We ran r²SCAN on B2 AuCs and found that its directionally averaged hole effective mass (harmonic mean) is 0.209 mₑ.
We ran PET-OMat-S (machine-learned potential) on RuNiGe2 in P21 (-1.6% biaxial strain in the (010) plane) and found that its V/N is 13.6 Å³ per atom.
We ran r²SCAN on BCaNaO$_{3}$ in C2/c, monoclinic and found that its CBM effective mass is 0.53 mₑ.
We ran PBE0@PBE on SnGeSi4N8 in Pm (-2% biaxial strain in the (001) plane) and found that its calculated smallest valence-to-conduction band gap at the same k-point is 4.844 eV.
We ran DFT-LDA on GaInN$_{2}$ in Cm, monoclinic and found that its energy relative to the ordered P3m1 structure is -19.56 meV atom⁻¹.
When thiospinel CuIr2S4 in Fd-3m is calculated with PET-OMAD-S (machine-learned potential), the V/N is 16.7 Å³ per atom. Experiment gives it a volume of 17.05 Å³/atom (295 K, diffraction).
We ran GGA-PBE on O$_{3}$PbTi in Pm-3m, cubic (with the lattice vectors of PbZrO$_{3}$) and found that its B$_{0}$ is 76 GPa. Experimentally, unstrained O3PbTi (tetragonal perovskite, P4mm) has a bulk modulus of 82.4 GPa (powder, 298 K, Birch-Murnaghan fit, K0' fixed at 4, diamond-anvil X-ray diffraction).
We ran GGA-PBEsol on KCoNiIn9 in P-6m2 (-2.4% biaxial strain in the (10-10) plane) (remark: doubtful: the k-mesh, or the interpolation on it, may be too coarse) and found that its mean density of states in a window of roughly ±0.4 eV centred on E$_{F}$ is 0.325 states/eV per atom.
When N$_{4}$VZr$_{3}$ in Pm-3m, cubic (biaxially strained by -0.5% in the (001) plane) is calculated with SevenNet-l3i5 (machine-learned potential), the V/N is 11.6 Å³ per atom.
When Ba$_{2}$CaO$_{9}$Ti$_{3}$ in Cmmm, orthorhombic (+2.4% shear, axes [001] and [100]) is calculated with GGA-PBEsol, the strain energy is 2.486 meV atom⁻¹ and the shearing stress (τ) is 2.749 GPa.
We ran LAK on C15 V$_{2}$Zr (biaxially strained by +2.4% in the (001) plane) and found that its mean density of states in a window of roughly ±0.2 eV centred on E$_{F}$ is 2.200 states/eV per atom.
When SbSn in P6$_{3}$/mmc, hexagonal is calculated with rSCAN, the formation enthalpy is 0.07 eV atom⁻¹.
When YIn2N3 in Immm is calculated with GGA-PBE, the Voigt–Reuss–Hill shear modulus is 87.56 GPa and the VRH-averaged elastic modulus E is 221.1 GPa.
When BiCu$_{6}$In in Pmm2, orthorhombic is calculated with PBEsol+D3, the calculated band gap is 0.00 eV.
When CuSn$_{4}$ in Ccce, orthorhombic (uniaxial strain ε = -3% along [010]) is calculated with SCAN (remark: doubtful), the mean density of states in a window of roughly ±0.2 eV centred on E$_{F}$ is 0.420 states/eV per atom and the strain energy is 7.237 meV atom⁻¹.
We ran GGA-PBE on Al2B2N3As in Pmm2 and found that its V/N is 10.1 Å³ per atom.
When AgBr$_{2}$Na in P4/mmm, tetragonal is calculated with BLYP, the lowest optical phonon frequency at Γ (imaginary shown as negative) is 37.79 cm^-1.
We ran GGA-PBEsol on Al$_{2}$GaIn$_{5}$N$_{6}$Sb$_{2}$ in Pm, monoclinic and found that its V/N is 16.8 Å³ per atom.
When Ge$_{2}$SeSnTe$_{2}$ in P3m1, trigonal is calculated with HSE06@PBE, the calculated smallest valence-to-conduction band gap at the same k-point is 0.514 eV.
When CuPt-ordered GaInSb$_{2}$ is calculated with MACE-MPA-0 (machine-learned potential) (remark: without LO-TO splitting), the highest optical phonon frequency at Γ is 194 cm^-1.
We ran DFT-LDA on Cu$_{5}$NiSn$_{2}$ in Pmm2, orthorhombic (uniaxial strain ε = -0.8% along [010]) and found that its mean density of states in a window of roughly ±0.2 eV centred on E$_{F}$ is 0.341 states/eV per atom.
When AsAu$_{2}$Na$_{4}$Sb in Amm2, orthorhombic (with the lattice vectors of Na$_{4}$Ag$_{2}$SbAs) is calculated with GGA-PBE, the ⟨d$_{NN}$⟩ is 2.844 Å and the average nearest-neighbor distance at the 4-coordinate Au site is 2.756 Å.
We ran revPBE on PtAg5 in P-3m1 and found that its mean density of states in a window of roughly ±0.2 eV centred on E$_{F}$ is 0.298 states/eV per atom.
We ran DFT-LDA on Cl$_{4}$K$_{2}$Pd in P4/mmm, tetragonal (biaxially strained by +1.5% in the (001) plane) and found that its lowest optical phonon frequency at Γ (imaginary shown as negative) is 91.59 cm^-1.